First-principles data

formula	space group	case	observed	functional	remark	result
Mn3Pd3AsP2	P-6	-	-	WC	-	net moment 1.2 μB per atom
Sb$_{2}$Se$_{2}$Te	R$\bar{3}$m, rhombohedral	(0001) in-plane biaxial strain of +3%, no out-of-plane cell relaxation	-	PBE+D3(BJ)	doubtful: the gap is so narrow that the bands may be inverted	hole mass (harmonic mean over directions) 0.145 m_e
As$_{2}$Sb$_{2}$SeTe$_{5}$	R3m, rhombohedral	-	-	SevenNet-0+D3(BJ) (machine-learned potential)	-	lowest optical phonon at the zone centre (negative if imaginary) 14.47 cm⁻¹
Mg$_{2}$CuZnO$_{4}$	P4/mmm, tetragonal	in the Mg$_{2}$CdZnO$_{4}$ lattice	-	LDA	-	net moment 0.0 μB per atom
Ba$_{2}$SrO$_{3}$	P$\bar{3}$m1, trigonal	-	-	SevenNet-l3i5 (machine-learned potential)	-	lowest optical phonon at the zone centre (negative if imaginary) 55.30 cm⁻¹
Pb3S2Se	P-3m1	+0.8% biaxial strain in the (0001) plane	-	PET-MAD-S 1.6 (machine-learned potential)	-	energy relative to the unstrained cell 0.714 meV/atom; mean in-plane stress, positive in tension 0.518 GPa
FeAlF$_{5}$	Immm, orthorhombic	-	-	PBEsol	-	longest distance from Fe to its first shell of neighbours 1.933 Å
2H-WSe2	P63/mmc	-	volume 20.15 Å³/atom (diffraction)	GFN1-xTB (tight binding)	-	volume 19 Å³ per atom